DFT results

[r2SCAN meta-GGA] Zr4Ru3Pd in Pmmm: avg. Im ε_inter for λ from 800 to 2500 nm = 36
[r2SCAN meta-GGA] FeNi6Pt12 in R-3: magnitude of the spin contribution to the iron magnetic moment in the presence of SOC = 3.41 Bohr magnetons, magnitude of the spin contribution to the nickel magnetic moment in the presence of SOC = 0.97 Bohr magnetons, magnitude of the spin contribution to the platinum magnetic moment in the presence of SOC = 0.28 Bohr magnetons, net spin magnetic moment including spin–orbit interaction = 11.93 μB per formula unit
[r2SCAN meta-GGA] Sc2Au4Al3 in Cmce: R at λ = 450 nm = 44 %, R at λ = 550 nm = 50 %, R at λ = 633 nm = 55 %, R at λ = 650 nm = 56 %
[r²SCAN+rVV10] CaAuBi in R3m: V/N = 27.0 Å³ per atom; vs experiment: CaAuBi (F-43m): volume = 26.80 Å³/atom (diffraction)
[r2SCAN meta-GGA] NiCu2Sn4 in C2/m: C11 = 166 GPa, C12 = 53.0 GPa, C13 = 51.7 GPa, C22 = 147 GPa, C23 = 74.0 GPa, C33 = 151 GPa
[r²SCAN+rVV10] TaS5 in P21/m: C_abs/V of a small sphere in water (400–700 nm) = 10 μm²/μm³, C_abs/V of a small sphere in water (700–1350 nm) = 5.0 μm²/μm³
[r2SCAN meta-GGA] LaTiRh2Al in I-4m2: modulus of rigidity = 10.1 GPa, Young modulus = 29.5 GPa, Poisson ratio (ν) = 0.46, crystallographic density Dx = 7.23 g/cc, modulus of hydrostatic compression = 117 GPa, universal elastic anisotropy index = 12
[r2SCAN meta-GGA] Rb6TcF12 in P-1: magnetisation μ0M = 0.074 T, spin polarization at the Fermi level = -45 %
[r²SCAN+rVV10] Rb2S3 in Cmc21: mean net atomic charge of Rb from Bader analysis = 0.81 e, mean net atomic charge of S from Bader analysis = -0.54 e
[r2SCAN meta-GGA] La2TiPd3Ge4 in P-4m2: real permittivity ε′ at 633 nm = -0.80, imaginary part of the dielectric function at 633 nm = 18
[r2SCAN meta-GGA] HfNbZn4 in F-43m: CIELAB lightness = 76, a* = -1, colour coordinate b* = 4, chroma in the CIE L*a*b* colour space = 4
[r2SCAN meta-GGA] Ta4AlB10 in P6/mmm: unscreened intraband plasma energy = 6.00 eV, minimum Drude plasma frequency over polarization directions = 4.89 eV, plasmonic figure of merit −ε′/ε″ at 633 nm = 0.50, solar absorptance at zero transmittance = 32 %, T_lum (film thickness 10 nm) = 23 %, spectral extent of optical hyperbolicity = 0.00 eV
[r2SCAN meta-GGA] PbY2O5 in Pbam: electron effective mass along b = 0.29 m_0, effective mass of electrons along the crystallographic c axis = 0.31 m_0, electron effective mass along a = 0.45 m_0
[r²SCAN+U] 6H-SrMnO3 in P63/mmc: electron density-of-states effective mass = 7.3 m_0, effective density of states for electrons at T = 300 K = 4.9e+20 per cm³, energy separation to the next conduction band of the same spin = 0.00 eV, hole effective mass = 1.6 m_0, density-of-states mass md* for holes = 1.5 m_0, hole effective density of states (Nv) at 300 K = 4.7e+19 per cm³
[r2SCAN meta-GGA] NiRhGe2 in Pmc21: real permittivity ε′ at 633 nm = 9.5, imaginary part of the dielectric function at 633 nm = 22
[r2SCAN meta-GGA] HgZnS2 in R3m: formation energy relative to the convex hull = 53 meV atom⁻¹, E_coh = 2.52 eV per atom, crystallographic density Dx = 6.06 g/cc, formation energy with SOC = -0.567 eV per atom